First-principles data

With HSE, we obtain for Ba2Ca2BiTe2Br (I4/mmm) (remark: doubtful: the cell and its end members may not have kept one structure) a mixing enthalpy with respect to I4/mmm Ba4BiTe2Br and I4/mmm Ca4BiTe2Br of 61.52 meV/atom.
Calculations on SrMn2Sb2 (P-3m1) (-1% equibiaxial strain in (0001)) with HSE (remark: not the ground state; doubtful: it relaxed to a cell whose proportions differ from the given one's by over 8%) yield a computed energy gap of 0.0 eV.
With HSE, we obtain for Rb3TeF (Pm-3m) (+3% equibiaxial strain in (001)) a cell volume per atom of 36 Å³/atom.
Calculations on wurtzite boron arsenide (at a pressure of 8 GPa) with GGA-PBEsol yield a static refractive index n(0) averaged over directions of 3.091 and a double refraction (n_e − n_o) of 0.095. As measured, BAs (zincblende, F-43m) at ambient pressure has a refractive index of 3.29 (298 K).
With DSH, we obtain for CsAg2Cl2I (P21/m) a computed energy gap of 4.9 eV.
With PBEsol on HSE06 bands with spin–orbit coupling, we obtain for B3As2Sb (I-4m2) (+1% equibiaxial strain in (001)) an electron mobility averaged over all directions at room temperature of 1434 cm2/V·s, a mean electron mobility in the plane of strain at room temperature of 2022 cm2/V·s, an electron drift mobility at room temperature, perpendicular to the strain plane of 256.8 cm2/V·s, a hole mobility μ_h at room temperature (averaged over directions) of 2357 cm2/V·s, a mean in-plane hole mobility at room temperature (plane of strain) of 2322 cm2/V·s and a component of the hole mobility tensor normal to the strained plane at room temperature of 2428 cm2/V·s.
With r²SCAN, we obtain for TiRh2Zn (P4/mmm) a phonon-limited basal-plane resistivity at room temperature of 13.18 uOhm cm, a c-axis electron-phonon resistivity at room temperature of 87.66 uOhm cm, an EPC constant λ of 0.096 and an electron mean free path λ (300 K) of 24.91 nm.
Calculations on silicon tetrabromide (SiBr4) (I-42m) (at a pressure of 1 GPa) with HSE06+D3 (remark: without LO-TO splitting) yield a top zone-centre optical mode of 483 1/cm.
Calculations on GaAl2P2As (I-4m2) (+4.5% axial strain in the [110] direction) with r²SCAN yield a cell volume per atom of 22 Å³/atom.
With LDA, we obtain for Hf3VC4 (Pm-3m) a cell volume per atom of 11 Å³/atom.
Calculations on ZnScInSSe3 (P1) with r²SCAN yield a static relative permittivity of 9.
Calculations on TiCoCuAl (Pmmm) with EAM (force field) (remark: doubtful: it relaxed to a cell whose proportions differ from the given one's by over 8%) yield a cell volume per atom of 14 Å³/atom.
Calculations on GaAl2P3 (I-4m2) (+2.4% axial strain in the [001] direction) with GGA-PBEsol yield a computed energy gap of 1.4 eV.
Calculations on half-Heusler TiCoSb (F-43m) (-3% uniaxial strain along [110]) with r²SCAN (remark: without LO-TO splitting) yield a top zone-centre optical mode of 276 1/cm. Experiment gives unstrained TiCoSb (half-Heusler, F-43m) a highest zone-centre phonon of 264 cm⁻¹ (300 K, Raman spectroscopy).
With GGA-PBEsol, we obtain for Cd2HgMgSe4 (Pmm2) a bulk modulus K of 50 GPa.
With GGA-PBEsol, we obtain for Ag2InGaO4 (Pnnm) a Debye temperature derived from elastic moduli of 330.1 K.
Calculations on Al5As2P3 (R3m) (+1.5% equibiaxial strain in (0001)) with DD-r²SCANH yield a computed energy gap of 2.4 eV.
With optB86b-vdW+SOC, we obtain for TiNiCo5 (P4/mmm) a density of electronic states g(E) within roughly 0.2 eV on either side of the Fermi level of 1.362 states/eV per atom, a maximum site-projected spin moment of 1.569 Bohr magnetons and a maximum on-site orbital magnetic moment (absolute value) of 0.084 Bohr magnetons.
With HSE, we obtain for Zn3CdS2Se2 (Cm) a highest zone-center phonon frequency of the computed cell of 303.2 1/cm and a mixing enthalpy with respect to Cm Cd2SSe and Cm Zn2SSe of 8.422 meV/atom.
Calculations on SrCu2SiS4 (I-42m) (+1.2% equibiaxial strain in (001)) with SevenNet-0 (machine-learned potential) (remark: without LO-TO splitting) yield a top zone-centre optical mode of 461 1/cm.
Calculations on Fr2RbBiH2F4 (I4/mmm) with r²SCANh yield a cell volume per atom of 24 Å³/atom.
Calculations on TiNi5 (Cmmm) (-3% axial strain in the [001] direction) with GGA-PBEsol yield a computed energy gap of 0.0 eV.
Calculations on Sc3CoNi2 (P4/mmm) with SevenNet-0 (machine-learned potential) yield a C44 of 25.17 GPa, a ν (Hill average) of 0.404, a longitudinal sound speed in the polycrystalline material of 5.225 km s⁻¹, a transverse sound velocity v_t of the polycrystalline aggregate of 2.099 km s⁻¹ and a Debye temperature derived from elastic moduli of 283.1 K.
Calculations on Ta3NbPd4 (I4/mmm) with r²SCAN+D3(BJ)-ATM+SOC yield an E_form of -0.3 eV per atom.
With r²SCAN+SOC, we obtain for cesium lead bromide (CsPbBr3) (Cmcm) a cell volume per atom of 39 Å³/atom. In the lab, CsPbBr3 (Pnma) shows a volume of 39.66 Å³/atom (293 K, diffraction).
With r²SCAN, we obtain for C15 TiCo2 (remark: without LO-TO splitting) a top zone-centre optical mode of 383 1/cm.
Calculations on Sn5GeSi4 (Imm2) with HSE yield a hole effective mass m_h* harmonically averaged over directions of 0.114 m₀.
With GGA-PBEsol, we obtain for CoNiW2P4 (P-3m1) a lowest q = 0 optical phonon frequency ν_opt (minus sign if imaginary) of 100.8 1/cm.
Calculations on Zn3STe2 (P3m1) with GGA-PBEsol yield a C13 of 33.45 GPa, a C33 of 106.7 GPa, a C44 of 22.50 GPa, a ν (Hill average) of 0.300, a longitudinal sound speed in the polycrystalline material of 4.106 km s⁻¹ and a transverse sound velocity v_t of the polycrystalline aggregate of 2.193 km s⁻¹.
Calculations on AuCuBr6 (R-3) with SG4 yield a cell volume per atom of 26 Å³/atom.
With LDA, we obtain for 2H-silver (shear strain of +1.5% between the [11-20] and [0001] directions) a density of electronic states g(E) within roughly 0.2 eV on either side of the Fermi level of 0.275 states/eV per atom, an average band velocity magnitude at E_F of 13.45 10⁵ m/s, a strain energy per atom of 0.081 meV/atom and a shear stress σ_s of 0.319 GPa.
Calculations on Cu2ZnSnS4 (I-42m) with r²SCAN yield a cell volume per atom of 20 Å³/atom. In the lab, Cu2ZnSnS4 (I-4) shows a volume of 20.02 Å³/atom (293 K, diffraction).